Simulation summary

Formula, Symmetry, System, Method, Remark, Result, observed
wurtzite ZnTe, P63mc, -, RPBE+D3, doubtful: it includes the strain energy of another functional's geometry, formation enthalpy -0.4 eV per atom, ZnTe (F-43m): formation enthalpy = -119 kJ/mol (at 298 K)
trigonal SnSi₅C₆, P3m1, "B_C defect (site 1 of 6), 1 in 18", GGA-PBE, doubtful, total spin magnetic moment of the cell 0.201 μ_B; largest on-site spin moment 0.035 μ_B, -
monoclinic In₄AlN₂Sb₃, Cm, "Te_Sb defect (next to 4 In), 1 in 9", GGA-PBE, -, density of states within about 0.4 eV of the Fermi energy 0.249 states/eV per atom, -
chalcopyrite CdSnAs₂, -, "(110) surface, 4.3 Å film", PBEsol+D3(BJ), -, CBM depth below vacuum 4.2 eV, CdSnAs2 (I-42d): electron affinity = 4.9 eV
orthorhombic W₂GeSi₃, Amm2, "(010) surface, 9.1 Å film", GGA-PBE, -, workfunction 4.4 eV, -
hexagonal Cu₃Sn, P6₃/mmc, "(0001) surface, 8.5 Å film", rSCAN, doubtful, workfunction 4.7 eV, -
tetragonal LaNi₂B₂C, I4/mmm, "v_B⁰ defect, 30-atom cell, from the pure elements", GGA-PBE, doubtful: it includes the strain energy of another functional's geometry, ΔEf 2.9 eV, -
monoclinic Bi₂InSbS₂Te₄, Pm, "isolated sheet, 1 layer", r2SCAN+D4, doubtful, CBM depth below vacuum 4.3 eV, -
zinc-blende GaN, F-43m, "(110) surface, 11.3 Å film", DFT-LDA, -, ionization potential (IP) 6.0 eV, GaN (P63mc): ionisation energy = 7.5 eV (p-type; sum of electron affinity and band gap)
trigonal PtNiCuAl₂, P3m1, -, GGA-PBE, doubtful: it includes the strain energy of another functional's geometry, formation enthalpy -0.5 eV per atom, -
Hg2ZnS2Se, P3m1, -, Stillinger-Weber (force field), -, atomic volume 24 Å3/atom, -
Sc4InN5, R-3m, "neutral N vacancy (site 2 of 3), 30-atom cell, from the pure elements", PET-OMat-S (machine-learned potential), -, ΔEf 3.6 eV, -
rhombohedral InAlAsSb, R3m, "(112̄0) surface, 6.6 Å film", GGA-PBEsol, doubtful: it includes the strain energy of another functional's geometry, surface energy σ 0.6 J/m2, -
orthorhombic GaAl₄As₅, Imm2, "(100) surface, 4.0 Å film", GGA-PBEsol, -, average nearest-neighbor distance ⟨dNN⟩ 2.402 Å; vertical distance between the film's topmost and bottommost nuclei 2.503 Å; minimum distance between any two atoms 2.400 Å, -
trigonal GaAlNAs, P3m1, -, DFT-LDA, -, atomic volume 16 Å3/atom, -
trigonal Si₄Ge₃Sn, P3m1, "v_Sn⁰ defect, 32-atom cell", GGA-PBE, -, mean outward displacement of first-shell atoms from the defect site -0.464 Å; max. displacement of host atoms 0.612 Å, -
Fe3Co3NiPd2, P31m, "(10-10) surface, 11.5 Å film", GGA-PBEsol, doubtful, surface energy σ 2.2 J/m2, -
anatase IrO₂, I4₁/amd, -, r²SCAN, -, formation enthalpy -0.6 eV per atom, "IrO2 (P42/mnm): formation enthalpy = -57.4 kcal/mol, or -0.83 eV/atom (298 K)"
monoclinic HfZrS₄, C2/m, "isolated sheet, 1 layer", vdW-DF2, -, computed minimum direct energy gap 1.146 eV, -
orthorhombic AsN, Cmc2₁, "isolated sheet, 3 layers", DFT-LDA, -, ionization potential (IP) 5.0 eV, -
orthorhombic TiSe, Pnma, -, GGA-PBEsol, -, formation enthalpy -1.2 eV per atom, "TiSe (phase not stated): formation enthalpy = -222 kJ/mol (298.15 K, provisional value, uncertainty 42 kJ/mol, phase homogeneity range uncertain, calorimetry)"
Mg6CdO7, R-3m, "Cl substituting for O (site 1 of 4), 4.76% Cl", HSE, "doubtful: the moment doesn't fit the electron count, so bands are partly filled on this k-mesh", computed largest eigenvalue gap in the neighborhood of the Fermi level 2.971 eV; computed E_gap (HOMO-LUMO) 0.000 eV; total spin magnetic moment of the cell 0.556 μ_B; largest on-site spin moment 0.047 μ_B, -
Zr4CrN5, Immm, "neutral Zr vacancy (site 1 of 2), 30-atom cell", r²SCAN, -, density of states within about 0.4 eV of the Fermi energy 0.239 states/eV per atom; spin polarisation in the vicinity of the Fermi level 1.87 %; total spin magnetic moment of the cell 8.62 μ_B; largest on-site spin moment 2.552 μ_B, -
Al2B3N5, Cm, "neutral N vacancy (site 5 of 5), 30-atom cell", GGA-PBEsol, -, total spin magnetic moment of the cell 1 μ_B; largest on-site spin moment 0.122 μ_B, -
3R-MoS₂, -, "isolated sheet, 1 layer", DFT-LDA, -, formation enthalpy -1.1 eV per atom, -
orthorhombic LiCuHf₂Se₅, Cmcm, -, revPBE, doubtful: it includes the strain energy of another functional's geometry, formation enthalpy -1.1 eV per atom, -
monoclinic Ti₃MoSi₂C₆, C2, -, r²SCAN, -, a-axis length 10.24 Å; b 4.576 Å; lattice constant c 6.549 Å; volumetric mass density 4.190 g/cm^3; average nearest-neighbor distance ⟨dNN⟩ 1.943 Å; lattice parameter β (conventional cell) 108.3 degrees, -
hexagonal Tl₂VCS, P6̄m2, "(112̄0) surface, 6.9 Å film", SevenNet-l3i5 (machine-learned potential), -, surface energy σ 0.3 J/m2, -
monoclinic Sc₂Nb₂AuAg, Cm, "(010) surface, 7.6 Å film", GGA-PBE, -, average nearest-neighbor distance ⟨dNN⟩ 2.753 Å; vertical distance between the film's topmost and bottommost nuclei 6.638 Å; minimum distance between any two atoms 2.488 Å, -
TiVSiGe, Pm, "Zn substituting for Ge, under -0.8% of biaxial strain in the (010) plane (on the ordered crystal's own axes), 1 in 6", GGA-PBEsol, -, a-axis length 2.778 Å; b 3.706 Å; lattice constant c 5.601 Å; average distance from the dopant site to its 12 nearest neighbors 2.719 Å; atomic volume change ΔΩ/Ω0 0.184 %, -
trigonal In₄Se₃S, P3m1, "As_Se defect (site 1 of 3), 1 in 12", PET-OMat-S+D3(BJ) (machine-learned potential), -, substitutional energy 1.5 eV, -
1T-TiSe₂, P3̄m1, -, DFT-LDA, -, density of states within about 0.4 eV of the Fermi energy 0.339 states/eV per atom, -